Computed values

formula & space group & system & method & remark & result & observed \\
\hline
ZB indium(III) phosphide & - & - & r2SCAN & - & TO phonon frequency at Γ 296 cm^-1 & zone-centre TO phonon 304 cm⁻¹ (300 K, Raman) \\
siderite (ferrous carbonate) & - & - & LDA, Reuss's bound, as under hydrostatic pressure & - & bulk modulus B0 132 GPa & bulk modulus 120 GPa (siderite, 298 K) \\
orthorhombic cadmium antimonide & Pbca, No. 61 & - & BLYP & - & elastic stiffness constant C33 49.8 GPa; elastic stiffness constant C44 13.7 GPa; elastic stiffness constant C66 15.6 GPa & - \\
cubic Cs2KMnF6 & - & - & r2SCAN+D4 & - & modulus of elasticity in shear (isotropic) 19.2 GPa; E (polycrystalline average) 49.6 GPa; orientation-averaged Poisson's ratio 0.295 & - \\
thortveitite-type manganous pyrophosphate & C2/m, No. 12 & - & r2SCAN & - & a 6.637 Å; lattice parameter b 8.570 Å; c-axis length 4.545 Å; unit cell parameter beta 102.79 degrees & a = 6.62, b = 8.578, c = 4.538 Å (powder, 296 K, X-ray diffraction, on the paper's own axes) \\
L12 FePt3 & Pm-3m, No. 221 & - & r2SCAN & - & a 3.884 Å & a = 3.88 Å (L1_2) \\
tetragonal diiron boride & I4/mcm, No. 140 & - & RPBE & - & a 5.097 Å; c-axis length 4.273 Å & a = 5.1 Å (tetragonal) \\
C15 yttrium dialuminide & - & - & PBEsol & - & a 7.808 Å & a = 7.86 Å (MgCu2 type (C15)) \\
rhombohedral aluminium hydride & R-3c, No. 167 & - & RPBE & - & a 4.677 Å; c-axis length 11.922 Å & a = 4.449, c = 11.804 Å (powder) \\
TmPt2 & Fd-3m & - & revPBE & - & mean atomic volume 18.9 Å³/atom & volume 17.97 Å³/atom (diffraction) \\
fcc metallic rhodium & - & - & RPBE & - & longitudinal sound velocity 6.01 km/s; shear wave velocity 3.47 km/s; Debye characteristic temperature 470 K & longitudinal speed of sound 6.19 km/s, transverse speed of sound 3470 m/s, Debye temperature 480 K (0 K) \\
cubic Cu3CdTi4O12 & Im-3, No. 204 & on the r2SCAN structure & HSE06 & on the structure from r²SCAN & high-frequency relative permittivity 6.01 & - \\